crystal  space group  case  theory  remark  result  measured
CaRuFeSi2  I-4m2  Os substituting for Fe, 1 in 5  DFT (PBEsol)  -  density of states within about 0.4 eV of the Fermi level 0.703 states/eV per atom  -
Ir2USi2  I4/mmm, No. 139  neutral uranium vacancy (V_U), 30-atom cell  DFT (LDA)  -  density of states within about 0.4 eV of the Fermi level 1.432 states/eV per atom; spin polarisation near the Fermi level 14.02 %; net spin moment of the cell 3.117 μB; largest spin moment on one atom 1.650 μB  -
Mo6Nb2C3N5  P3m1, No. 156  tungsten substituting for molybdenum (W_Mo) (site 2 of 6), 5.56% W  DFT (LDA)  -  density of states within about 0.4 eV of the Fermi level 0.341 states/eV per atom  -
AgIn2  Fm-3m  -  optB88-vdW  doubtful  density of states within about 0.4 eV of the Fermi level 0.359 states/eV per atom  -
HfTiCrSi2  Cmmm  -  hybrid DFT (HSE06)  -  density of states within about 0.4 eV of the Fermi level 0.301 states/eV per atom  -
Ag3Pd13  Amm2, No. 38  gold substituting for palladium (Au_Pd) (site 5 of 7), 1 in 26  hybrid DFT (HSE06)  -  density of states within about 0.4 eV of the Fermi level 0.941 states/eV per atom  -
Al3Ga4Ba  P4/mmm, No. 123  -  rev-vdW-DF2  -  density of states within about 0.4 eV of the Fermi level 0.286 states/eV per atom  -
Co3V  R-3m, No. 166  -  DFT (r2SCAN)  -  density of states within about 0.4 eV of the Fermi level 0.851 states/eV per atom  -
L12 Ni3Ge  Pm-3m  -  DFT (r2SCAN)  -  density of states within about 0.4 eV of the Fermi level 0.649 states/eV per atom; shear modulus (Hill average) 97.17 GPa; Young's modulus (Hill average) 253.1 GPa; elastic constant C11 308.1 GPa; elastic constant C12 166.1 GPa; elastic constant C44 119.8 GPa  C11 263 GPa (single crystal), C12 143 GPa (single crystal), C44 103 GPa (single crystal)
Al2YLa  P4/mmm, No. 123  -  optB88-vdW  -  density of states within about 0.4 eV of the Fermi level 0.502 states/eV per atom  -
ZnAgCr4Se8  F-43m, No. 216  -  DFT (PBEsol)  -  density of states within about 0.4 eV of the Fermi level 0.315 states/eV per atom; spin polarisation near the Fermi level 74.28 %; largest spin moment on one atom 2.809 μB  -
Hf2Se3  P-31c, No. 163  -  HSEsol  -  density of states within about 0.4 eV of the Fermi level 0.309 states/eV per atom  -